anatase TiO₂, (001) biaxial strain, ε = -2% / GGA-PBEsol / V/N 11.3 Å³/atom; vs measured: unstrained TiO2 (I41/amd): volume = 11.35 Å³/atom (298 K, diffraction)
tetragonal PbZn₄S₅ (I4/mmm, #139) / PET-OMat-S (machine-learned potential) / V/N 19.2 Å³/atom
Na2CdBr4 (Cmmm), -0.75% uniaxial strain along [001] / DFT-LDA / V/N 26.8 Å³/atom
monoclinic InGaSbAs (Cm, #8), under 2 GPa / GGA-PBEsol / V/N 27.4 Å³/atom